Calculated properties

formula  space group  functional  mean atomic volume [Å³ per atom]  experiment
ZnTiN2  Pna21  r²SCANh  11.9  -
MnCu<sub>4</sub>Se<sub>4</sub>  I-42m  r²SCAN+rVV10  19.1  -
Bi2InO4F  I-4m2  r2SCAN meta-GGA  15.9  -
Hg24Cd7MoSe32  Cm  r²SCAN+rVV10  28.9  -
Sn<sub>2</sub>Li<sub>2</sub>S<sub>3</sub>  C2/m  r²SCAN+rVV10  21.3  -
ZnCoSb<sub>2</sub>  P-3m1  r2SCAN meta-GGA  19.1  -
NaC<sub>6</sub>H<sub>3</sub>O<sub>5</sub>N<sub>2</sub>·H<sub>2</sub>O  C2  r²SCAN+rVV10  9.7  volume 10.05 Å³/atom (203 K, diffraction)
Ni<sub>6</sub>CaSi<sub>4</sub>  P-6m2  r2SCAN meta-GGA  12.5  -
VCa<sub>17</sub>Ba<sub>9</sub>O<sub>27</sub>  P3m1  r²SCAN0  15.7  -
ZrCd<sub>4</sub>Ag<sub>8</sub>Si<sub>3</sub>S<sub>16</sub>  I-4m2  r²SCANh  22.8  -
MoZrN<sub>2</sub>  R-3m  r2SCAN meta-GGA  11.0  -
BeTa<sub>4</sub>Ge  P4/mcc  r2SCAN meta-GGA  15.7  -
Ag2HgGeTeSe3  Cm  r²SCAN+rVV10  27.1  -
Ca6HfO8  Fm-3m  r2SCAN meta-GGA  14.4  -
NiC2O4  P21/c  HSE06 hybrid DFT  10.1  -
Al<sub>4</sub>Fe<sub>3</sub>Mn  P4/mmm  r2SCAN meta-GGA  12.8  -
Cu<sub>2</sub>Hf  I4/mmm  r2SCAN meta-GGA  14.9  -
InCuSm  P-62m  r2SCAN meta-GGA  21.7  -
Cu<sub>16</sub>TlB<sub>15</sub>Se<sub>32</sub>  I-4  r²SCANh  17.4  -
AlZnAsSe  I2<sub>1</sub>2<sub>1</sub>2<sub>1</sub>  HSE06 hybrid DFT  23.1  -
tetragonal spinel lithium zinc niobate  P4<sub>3</sub>22  r²SCAN+rVV10  10.9  volume 11.07 Å³/atom (293 K, diffraction)
SmCoGa4  Cmcm  r2SCAN meta-GGA  17.1  volume 17.32 Å³/atom (293 K, diffraction)
Al<sub>13</sub>Ag<sub>2</sub>  P-3m1  r2SCAN meta-GGA  16.1  -
SrGeN<sub>2</sub>  P2<sub>1</sub>/c  r²SCAN+rVV10  15.0  -
V<sub>2</sub>CrLi<sub>3</sub>O<sub>6</sub>  C2/m  r²SCAN+U+rVV10  8.8  -
mullite-type Fe<sub>4</sub>Bi<sub>2</sub>O<sub>9</sub>  -  r²SCAN+rVV10  13.3  volume 13.43 Å³/atom (diffraction)
Mg<sub>3</sub>NaKO<sub>4</sub>  P-1  r2SCAN meta-GGA  13.5  -
1T-cobalt ditelluride  -  r²SCAN+rVV10  22.5  CoTe2 (Pnnm): volume 21.60 Å³/atom (diffraction)
Tb2Ag2Zn15  R-3m  r2SCAN meta-GGA  15.8  -
Ba4ZrTi3O12  I4mm  HSE06 hybrid DFT  13.2  -
AlGa<sub>2</sub>AsTe<sub>3</sub>  P222<sub>1</sub>  r2SCAN meta-GGA  29.0  -
Pd4Pt4Ag  I4/mmm  r2SCAN meta-GGA  15.3  -